| Compound | Symmetry | System | experiment | Theory | Remark | Result |
|---|---|---|---|---|---|---|
| Cs2LiNF6 | Fm-3m | under an applied pressure of 6 GPa | - | EV93 | - | calculated band gap 3.0 eV |
| Pd5AuAgIn5 | Cm | +1% isotropic strain within the (100) plane | - | r²SCAN | - | cell length a 9.556 angstrom; length of lattice vector b 5.701 angstrom; lattice parameter c 9.161 angstrom; ρ_calc 9.390 g cm⁻³; mean distance to the closest neighbouring atom 2.765 angstrom; smallest first-neighbour distance of palladium 2.744 angstrom |
| Mn3S2Te | P6_3mc | - | - | HSE06 | - | ρ_calc 3.807 g cm⁻³; mean distance to the closest neighbouring atom 2.504 angstrom; cell length a 4.195 angstrom; lattice parameter c 20.41 angstrom; average Mn-site bond length (4 nearest neighbors) 2.571 angstrom |
| CH3F2NOS | P-1 | +2% isotropic strain within the (100) plane | - | rVV10 | - | E(ε) − E(0) 0.508 meV atom⁻¹; average of the two in-plane principal stresses (tension taken as positive) 0.343 GPa |
| Lu2NiIrAl4 | Amm2 | +3% isotropic strain within the (010) plane | - | r²SCAN | - | largest Ni–ligand distance in the first coordination shell 3.007 angstrom; lattice strain Δd/d0 of the (010) planes -2.615 % |
| Fe5CoRh2 | I4/mmm | -1.5% biaxial strain in the (001) plane | - | PBEsol | - | magnetic moment per atom 2.2 μB/atom |
| zinc metatitanate | Pnma | - | - | r²SCAN | - | volume per atom 10 Å³/atom |
| Mg4CuPdGe2 | P-6m2 | - | - | SG4 | - | near-Fermi-level density of states (DOS, window half-width ≈ 0.2 eV) 0.355 states/eV per atom |
| Al13C2 | R-3m | - | - | HSE06 | - | lowest q = 0 optical phonon frequency ν_opt (minus sign if imaginary) 49.23 cm^-1 |
| CaAl2SiO6 | Cc | - | - | HSE06 | - | volume per atom 11 Å³/atom |
| Pt2In3 | P-3m1 | - | - | PBEsol | - | ΔEf -0.5 eV/atom |
| Mg2GaAl3O8 | R3m | +2.4% isotropic strain within the (10-10) plane | - | HSE06 | - | calculated band gap 5.0 eV |
| Sr2HfZrF12 | C222 | on the lattice of Ba2HfZrF12 | - | PBEsol | doubtful | conduction-band effective mass 8.49 m₀ |
| MgHg4Zn3Se8 | P3m1 | - | - | PET-MAD-S 1.6 (machine-learned potential) | - | ΔEf -0.6 eV/atom |
| NaIF | I4/mmm | - | - | PBEsol | - | volume per atom 24 Å³/atom |
| NbAs | I41md | +0.75% shear strain between [100] and [001] | - | MACE-MPA-0 (machine-learned potential) | - | E(ε) − E(0) 0.287 meV atom⁻¹; shear stress component 0.703 GPa |
| Mn2Zr2CSn2 | I4/mmm | - | - | MS0 | - | magnetic moment per atom 0.9 μB/atom |
| CuNbN2 | R-3m | - | optical gap = 1.3 eV (optical absorption onset) | HSE06 | - | calculated band gap 1.3 eV |
| C5H7N11O6 | P-1 | - | - | HSE06+D3(BJ) | doubtful: the cell isn't fully relaxed | calculated band gap 3.1 eV |
| InGaAl3Sb5 | R3m | - | - | PBEsol | - | volume per atom 30 Å³/atom |
| Co21NiPt2 | Immm | under an applied pressure of 1.5 GPa | - | PBEsol | - | volume per atom 11 Å³/atom |
| CrMoPt6 | P-6m2 | - | - | PBEsol | doubtful: two programs disagree under PBEsol | near-Fermi-level density of states (DOS, window half-width ≈ 0.2 eV) 1.195 states/eV per atom |
| InAl2C | R-3m | - | - | PBEsol | - | elastic constant C33 286.3 GPa; elastic constant C44 15.13 GPa; νH 0.305 |
| C4H12F4O2Se2Sn2 | P-1 | +2.4% axial strain in the [100] direction | - | TM | - | calculated band gap 3.6 eV |